monoclinic NbSiBr₆Cl₂ in C2/m was studied in HSE06, where its calculated least direct gap equals 2.02 eV. rhombohedral nickel orthotellurate (Ni₃TeO₆) in R3 was studied in r2SCAN, where its density equals 6.42 g/cm³, its energy above competing phases equals -35 meV/atom and its cohesive energy equals 4.50 eV/atom. tetragonal IrSeI in P4₂/mmc was studied in rev-vdW-DF2, where its net magnetic moment equals 0.00 μB/atom. Within r2SCAN, orthorhombic NaGaH₂ in Cmcm is found to have a calculated band gap of 1.51 eV. RbAgMnO3 in P21/m was studied in r2SCAN+U, where its net magnetic moment equals 0.00 μB/atom. ramsdellite TiO2 in Pnma was studied in PBE, where its density equals 3.76 g/cm³, its energy above competing phases equals 59 meV/atom and its cohesive energy equals 6.84 eV/atom. In experiments on it, the density is 3.87 g/cm³ (TiO2-R (ramsdellite)). In experiments on TiO2 (phase not stated), the cohesive energy is 6.45 eV per atom (heats of formation). Within a learned potential, on a structure that the potential relaxed and DFT didn't, monoclinic Li₂MgCr₂O₈ in C2/m is found to have a volume by a learned potential, on a structure that it relaxed and DFT didn't of 10.73 Å³ per atom, a formation energy by a learned potential, on a structure that it relaxed and DFT didn't of -2.099 eV per atom and an energy above rivals by a learned potential, on a structure that it relaxed and DFT didn't of 25 meV per atom. Within HSEsol, chalcopyrite AIS is found to have a formation energy of -0.55 eV/atom. Within r2SCAN, tetragonal MnFe₂Al₅ in I4/mmm (remark: the magnetic order is undecided) is found to have a largest atomic moment of 2.77 μB, a magnetisation of 0.76 T, a size of the spin polarisation at Fermi level of 57 % and a lead of parallel spins over the best other order of 1 meV per magnetic atom. Within r2SCAN+rVV10, trigonal ferrous iodide (FeI₂) in P3̄m1 is found to have a net magnetic moment of 0.00 μB/atom. Within r2SCAN, rhombohedral GdYSeS in R3m is found to have a net magnetic moment of 0.00 μB/atom. Within r2SCAN+U, cubic K2CrF6 in Fm-3m (remark: the magnetic order is undecided) is found to have a largest atomic moment of 1.62 μB, a magnetisation of 0.17 T and a lead of parallel spins over the best other order of 0.0 meV per magnetic atom. Within r2SCAN+rVV10, Sr2CoN2 in I4/mmm is found to have a formation energy of -0.73 eV/atom. NaUF6 in Fm-3m was studied in r2SCAN (remark: the magnetic order is undecided), where its net magnetic moment equals 0.12 μB/atom. hexagonal HfPtAl in P6₃/mmc was studied in r2SCAN, where its formation energy equals -1.00 eV/atom. Within r2SCAN+rVV10, trigonal LuAgTe₂ in P3̄m1 is found to have a net magnetic moment of 0.00 μB/atom. Within r2SCAN, monoclinic PbTaF₇ in P2₁/m is found to have a net magnetic moment of 0.00 μB/atom. monoclinic AgLaSe₂ in P2₁/c was studied in r2SCAN, where its net magnetic moment equals 0.00 μB/atom. Within r2SCANh, monoclinic NaLiAl₂S₄ in Pc is found to have a volume of 21.5 Å³/atom. CdBrF in Imma was studied in HSE06, where its calculated band gap equals 3.45 eV. Within LDA, tetragonal ZrVFe₄Sn₂ in P4/mmm is found to have a volume of 13.4 Å³/atom. Heusler Co₂FeSi (double counting: fixed, kelvin: 1200) was studied in PBEsol+DMFT at 1200 K with a fixed double counting, paramagnetic, where its paramagnet's gap by DMFT equals 0.0 eV, its paramagnet's largest lasting local moment along one axis by DMFT equals 2.4 μB and its largest instantaneous local moment along one axis by DMFT equals 2.64 μB. Within r2SCAN, Ba2Be3O5 in P321 is found to have a net magnetic moment of 0.00 μB/atom. rhombohedral cobalt oxide hydroxide (CoO(OH)) in R3m was studied in HSE06+D3, where its volume equals 7.5 Å³/atom. Experimentally, CoO(OH) (P63/mmc) has a volume of 7.77 Å³/atom (diffraction).